First-principles data

TmNi2OsBe2 in Cmmm; LDA; incompressibility 184 GPa
CoNi3Si8 in Pm-3m; r2SCAN; incompressibility 177 GPa
Sc5Zr4N10 in C2/m; r2SCAN; incompressibility 216 GPa
Ti2Cr3Ge in P6_3/mmc; r2SCAN; incompressibility 123 GPa
Hf9HgSn2 in P4/mmm; r2SCAN; incompressibility 116 GPa
ErSi in Cmcm; r2SCAN; incompressibility 99 GPa
Hf3P in Cmcm; r2SCAN; incompressibility 141 GPa
Lu2Zr2Cu2O in I4/mmm; r2SCAN; incompressibility 112 GPa
rock-salt zinc sulfide; r2SCAN; incompressibility 98 GPa [observed: bulk modulus 103.6 GPa (6-coordinate, high-pressure phase)]
Fe5Co4Al in P4/nmm; r2SCAN; incompressibility 195 GPa
Ta8Ge in R-3; r2SCAN; incompressibility 194 GPa
Ta8CoSi3 in P4/mcc; r2SCAN; incompressibility 228 GPa
YU2C3 in I4/mmm; r2SCAN; incompressibility 149 GPa
NbW9 in P2/m; r2SCAN; incompressibility 304 GPa
Mn4Fe3B4 in P-4m2; r2SCAN; incompressibility 208 GPa
ZrNb2AlC2 in P6_3/mmc; r2SCAN; incompressibility 194 GPa
CaLuThB3N6 in P-1; r2SCAN; incompressibility 157 GPa
Ta6C2N in P312; r2SCAN; incompressibility 290 GPa
Sr3Sc2O6 in I4/mmm; r2SCAN; incompressibility 113 GPa
In3Zr4SnTe4 in Pmmm; r2SCAN; incompressibility 87 GPa
Ba2SrWO6 in C2/m; r2SCAN; incompressibility 114 GPa
Ta3N in Fddd; r2SCAN; incompressibility 259 GPa
Pt3In2Sn in P6/mmm; r2SCAN; incompressibility 138 GPa
Zr3BeB5 in Amm2; r2SCAN; incompressibility 220 GPa
Ta6AlC6O2 in P-4m2; r2SCAN; incompressibility 292 GPa
orthorhombic lanthanum gallate in Pnma; r2SCAN; incompressibility 180 GPa [observed: bulk modulus 165 GPa (second-order Birch-Murnaghan fit to published V-P data)]
YMgPt in P-62m; r2SCAN; incompressibility 91 GPa
Sc2NbWC3H in R-3m; r2SCAN; incompressibility 206 GPa
ZrWRe in Imma; r2SCAN; incompressibility 245 GPa
D019 ZrNi3 in P63/mmc; r2SCAN; incompressibility 188 GPa
B2 CoAl in Pm-3m; r2SCAN; incompressibility 177 GPa [observed: bulk modulus 162 GPa]
Y2InGe2 in P4/mbm; r2SCAN; incompressibility 74 GPa